First-principles data

Crystal  Space group  Case  Method  Result  observed
BaSrCeBiO₆  P1̄  pH: 7  a Pourbaix diagram (r2SCAN+rVV10, with tabulated energies of ions and oxides)  driving force to decompose in water at pH 7 and 1.23 V 0.35 eV per atom; share of its atoms other than O and H that dissolve or leave as gas at pH 7 and 1.23 V 50 %; volume of the solids with oxygen that it turns into at pH 7 and 1.23 V, over its own 0.5  -
Sr₂CdIrO₆  P2₁/c  -  r²SCAN  formation energy -1.93 eV per atom  -
CdI2-type silicon disulfide  -  -  optB86b-vdW  formation energy -0.62 eV per atom  SiS2 (Ibam): formation enthalpy = -250 kJ/mol (298 K, thermochemical tables)
BaSr₂(PO₄)₂  R3̄m  -  DD-r2SCANH with spin-orbit coupling  excess of the least direct gap over the band gap by DD-r2SCANH 0.15 eV  -
(101̄2) Ta₅N₆ surface  P6₃/mcm  -  r²SCAN  adsorption energy of whole H2O in r2SCAN -1.27 eV  -
ordered ZnSiSb₀.₅As₁.₅  C2  Cu_Zn  the study of a defect (r2SCAN, against HSE06's band edges)  defect's formation energy in mid-gap, under the growth that favours it 0.44 eV  -
Sc2GeTe4  C2/m  Sn on Sc's site  the study of a defect (r2SCAN+rVV10, against HSE06's band edges)  defect's formation energy in mid-gap, under the growth that favours it 0.23 eV; defect's formation energy in mid-gap on its cheapest site, under the growth that favours it 0.23 eV  -
Ca4Ni2CuC5  C2/m  -  r²SCAN  density 3.52 g/cm³; energy above competing phases 24 meV/atom; cohesive energy 5.20 eV/atom; states at Fermi level 0.18 per eV per atom  -